Calculated properties

When In<sub>4</sub>BP<sub>4</sub>As [Imm2, No. 44] is calculated with MACE-MPA-0 (machine-learned potential), the formation energy is -0.03 eV/atom. In experiments on RhO2 (P42/mnm), the formation enthalpy is -245 kJ/mol, or -0.846 eV per atom (extrapolated from measurements at 850 to 1,050 K, at 298 K, from a solid-state electrochemical cell's emf). We ran BLYP on RhO<sub>2</sub> [I4<sub>1</sub>/amd, No. 141] and found that its formation energy is -0.75 eV/atom. We ran MACE-MPA-0 (machine-learned potential) on CuSb<sub>4</sub> [Ccce, No. 68] and found that its formation energy is 0.14 eV/atom. When AuScHg<sub>2</sub> [Fm-3m, No. 225] is calculated with GGA-PBE, the formation energy is -0.32 eV/atom. We ran GGA-PBEsol on Cu<sub>2</sub>MgSiO<sub>4</sub> [P-3m1, No. 164] (remark: doubtful: it includes the strain energy of another functional's geometry) and found that its formation energy is -1.37 eV/atom. When WMoS<sub>2</sub>Se<sub>2</sub> [Pm, No. 6] is calculated with LDA (remark: doubtful: it includes the strain energy of another functional's geometry), the formation energy is -0.87 eV/atom. We ran SevenNet-0 (machine-learned potential) on LiCoSc<sub>2</sub> [Fm-3m, No. 225] and found that its formation energy is -0.17 eV/atom. When Fe<sub>3</sub>PtNi [P4mm, No. 99] is calculated with PET-OMat-S (machine-learned potential), the formation energy is -0.07 eV/atom. We ran GGA-PBE on GeBi<sub>2</sub>Se<sub>2</sub>Te<sub>2</sub> [I-4m2, No. 119] and found that its formation energy is -0.11 eV/atom. We ran PET-MAD-S 1.6 (machine-learned potential) on GeSb<sub>2</sub>S<sub>4</sub> [R-3m, No. 166] (remark: doubtful: it includes the strain energy of another functional's geometry) and found that its formation energy is -0.05 eV/atom. We ran rSCAN on Tl<sub>3</sub>AsSe<sub>3</sub> [R3m, No. 160] and found that its formation energy is -0.38 eV/atom. We ran r²SCAN on LiAg<sub>2</sub>Al [Pm-3m, No. 221] and found that its formation energy is -0.17 eV/atom. We ran r²SCAN on Ba<sub>2</sub>HfPbO<sub>6</sub> [P4/mmm, No. 123] (remark: doubtful: it includes the strain energy of another functional's geometry) and found that its formation energy is -2.84 eV/atom. We ran GGA-PBEsol on spinel ZnGa<sub>2</sub>O<sub>4</sub> [Fd-3m, No. 227] and found that its formation energy is -1.89 eV/atom. When ScYAl<sub>2</sub>N<sub>4</sub> [Pm, No. 6] is calculated with GGA-PBEsol, the formation energy is -1.44 eV/atom. When Sn2CSi [Pmm2] is calculated with TPSS (remark: doubtful: it includes the strain energy of another functional's geometry), the formation energy is 0.41 eV/atom. When CoIr<sub>2</sub>NiSi<sub>4</sub> [Pm, No. 6] is calculated with MACE-MPA-0 (machine-learned potential), the formation energy is -0.61 eV/atom. We ran GGA-PBE on Cd3S2Te [I4/mmm] and found that its formation energy is -0.37 eV/atom. We ran GGA-PBE on Ga<sub>3</sub>ScO<sub>6</sub> [Cm, No. 8] (remark: doubtful: it includes the strain energy of another functional's geometry) and found that its formation energy is -2.15 eV/atom. When HfSnO4 [P-421m] is calculated with GGA-PBEsol, the formation energy is -2.67 eV/atom. We ran PET-OMAD-S (machine-learned potential) on Cs<sub>2</sub>CuScCl<sub>6</sub> [P-3m1, No. 164] and found that its formation energy is -1.84 eV/atom. We ran GGA-PBE on Hf2ZrGeO8 [C222] and found that its formation energy is -3.00 eV/atom. We ran GGA-PBEsol on Zr<sub>3</sub>Mo<sub>3</sub>Si<sub>2</sub> [R32, No. 155] and found that its formation energy is -0.34 eV/atom. When CoNiGeSi [Pmn21] is calculated with LDA, the formation energy is -0.51 eV/atom.